- CdPbSSe (space group R3m): DFT (LDA) formation energy -0.5 eV/atom
- RbVBr3 (space group P63/mmc), -0.75% uniaxial deformation along [1-100]: DFT (LDA) computed band gap 0.2 eV
- pyrite-type GeN2: DFT (PBEsol) onset of strong absorption (10 per μm) 3.458 eV, reflectance at 589 nm 23.38 %, refractive index at 589 nm 2.872, extinction coefficient at 589 nm 0.000, refractive index at 193 nm 2.380, extinction coefficient at 193 nm 1.742
- Ca2Cu2AsSb (space group Ama2): DFT (PBEsol) formation energy -0.7 eV/atom
- BeAs2 (space group C2/c), under 4 GPa: revPBE0 computed smallest direct gap 1.792 eV
- C6H18Cr2N12 (space group R-3), at 4 GPa: DFT (r2SCAN) magnetic moment 0.2 μB/atom
- C11H17NO3 (space group P1), +1.5% uniaxial deformation along [001]: rVV10 lattice constant a 5.709 Å, lattice constant b 6.405 Å, lattice constant c 8.459 Å, density 1.316 g/cm³, mean distance to the nearest neighbour 1.164 Å, shortest distance from H to its first shell of neighbours 1.080 Å
- SrZrIrAl (space group F-43m): DFT (r2SCAN) density 8.501 g/cm³, mean distance to the nearest neighbour 2.934 Å, lattice constant a 6.775 Å, mean distance from the Sr site to its 8 nearest neighbours 2.934 Å
- Ta6PtAl (space group Pm-3): MACE-MPA-0 (machine-learned potential) bulk modulus 200 GPa
- NaAg2AlF6 (space group Fm-3m), under 1.5 GPa: DFT (r2SCAN) electron effective mass 0.49 m_e
- Co2Zn2AlSn (space group Amm2): MACE-MPA-0 (machine-learned potential) bulk modulus 108 GPa
- rock-salt yttrium monotelluride (space group Fm-3m): DFT (LDA) volume 27 Å³/atom [observed: volume = 28.57 Å³/atom (diffraction)]